Calculated properties

r²SCAN run on trilithium vanadate (space group I4̄2m) finished: atomic volume = 10 Å3/atom [lab value: Li3VO4 (Pmn21): volume 10.65 Å³/atom (diffraction)]